Computed values

Task: estimate the SevenNet-l3i5 (machine-learned potential) result for tetragonal Mg1 O2 Zn1 (space group I4̄2d).
Answer: energy relative to the Cmmm order -2.440 meV/atom

Q: What does DFT (PBE) give for cubic Ga2 Ni6 Sm3 (space group Im3̄m)?
A: The formation energy is -0.49 eV per atom.

Q: What does PBE+U give for monoclinic Co1 Cr1 Fe2 O6 (space group C2/m)?
A: The formation energy is -1.62 eV per atom.

Q: What does GW (G0W0 from PBE) give for Al2PSb (space group P3m1) (-1.5% uniaxial strain along [11-20], other dimensions held)?
A: The calculated band gap is 1.05 eV.

Q: What does DFT (PBEsol) give for orthorhombic C1 N2 Ta3 (space group Imm2) (+3% biaxial strain in the (001) plane, other dimensions held)?
A: The mean distance to the nearest neighbour is 2.112 Å, the shortest distance from C to its first shell of neighbours is 2.100 Å and the longest distance from C to its first shell of neighbours is 2.213 Å.

Q: What does PET-OMat-S (machine-learned potential) give for cubic diamond (C) (+5.4% shear strain between [110] and [001])?
A: The energy relative to the unstrained cell is 28.58 meV/atom and the shear stress is 29.68 GPa.

Task: estimate the r2SCAN meta-GGA result for orthorhombic Mg3 Mn2 O7 (space group Cmc2₁).
Answer: magnetic moment 0.50 μB per atom

Q: What does PET-OMat-S (machine-learned potential) give for rhombohedral C1 Hf1 N4 Ti4 (space group R3m) (-1.5% biaxial strain in the (0001) plane)?
A: The energy relative to the unstrained cell is 7.037 meV/atom and the mean in-plane stress, positive in tension is -7.473 GPa.

Task: estimate the RPBE result for tetragonal N5 Nb2 Ti2 V1 (space group I4mm).
Answer: density of states within about 0.2 eV of the Fermi level 0.516 states/eV per atom

Q: What does PET-OMat-S (machine-learned potential) give for orthorhombic Nb1 Si8 Ti2 V1 (space group Pmm2)?
A: The formation energy is -0.46 eV per atom.

Task: estimate the DFT (PBE) result for antifluorite Mg2Sn (space group Fm-3m).
Answer: bulk modulus 40 GPa
Measurements on Mg2Sn (Fm-3m) find a bulk modulus of 41.66 GPa (298 K, adiabatic).

Q: What does DFT (PBEsol) give for trigonal Ca1 Li2 O4 Si1 (space group P3₁21) (+2.4% uniaxial strain along [0001])?
A: The volume is 10.7 Å³ per atom.
When unstrained Ca1 Li2 O4 Si1 (I-42m) is measured, the volume is 10.33 Å³/atom (diffraction).

Q: What does DFT (PBEsol) give for In3PAs2 (space group P3m1) (P3m1 order with 17% unlike pairs)?
A: The density is 5.337 g/cm³, the mean distance to the nearest neighbour is 2.594 Å, the lattice constant a is 4.244 Å and the lattice constant c is 20.96 Å.

Task: estimate the DFT-LDA result for CaZnO2 (space group P3m1).
Answer: volume 13.9 Å³ per atom

Task: estimate the PET-MAD-S 1.6 (machine-learned potential) result for CuPt-type Ga₂AsSb (-1% uniaxial strain along [0001]).
Answer: volume 25.7 Å³ per atom

Q: What does DFT (PBEsol) give for trigonal Ba2 N2 O12 Si6 Sr1 (space group P3) (at 6 GPa)?
A: The hole mass (harmonic mean over directions) is 1.962 m_e.

Q: What does PET-OMat-S (machine-learned potential) give for orthorhombic Hf3 O8 Zr1 (space group C222) (remark: without LO-TO splitting)?
A: The highest zone-center phonon is 785 cm⁻¹.

Task: estimate the DFT (PBEsol) result for hexagonal In6 S1 Si1 (space group P6̄m2).
Answer: volume 29.6 Å³ per atom

Task: estimate the DFT (PBEsol) result for trigonal Al1 Mo1 N2 (space group P3̄m1) (on the lattice of CrMoN2).
Answer: density of states within about 0.2 eV of the Fermi level 0.260 states/eV per atom and mean Fermi velocity 6.519 10⁵ m/s

Q: What does PW91 give for tetragonal Ba1 Hf1 O2 S1 (space group P4/mmm) (remark: doubtful)?
A: The hole mass (harmonic mean over directions) is 1.659 m_e.

Q: What does optB88-vdW give for Ca2BiTaO6 (space group I4/m) (at 2 GPa)?
A: The hole mass (harmonic mean over directions) is 0.533 m_e.

Task: estimate the DFT (PBEsol) result for RhCo (space group R-3m).
Answer: density of states within about 0.2 eV of the Fermi level 1.514 states/eV per atom, mean Fermi velocity 3.441 10⁵ m/s, spin polarisation near the Fermi level -29.95 % and largest spin moment on one atom 1.871 μB

Task: estimate the DFT (PBEsol) result for orthorhombic S1 Se1 Sn2 (space group Pmm2) (-0.5% uniaxial strain along [010]).
Answer: energy relative to the unstrained cell 0.298 meV/atom and uniaxial stress, positive in tension -0.724 GPa

Task: estimate the DFT (PBEsol) result for hexagonal Li3P (space group P63/mmc).
Answer: lowest optical phonon at the zone centre (negative if imaginary) 132.4 cm⁻¹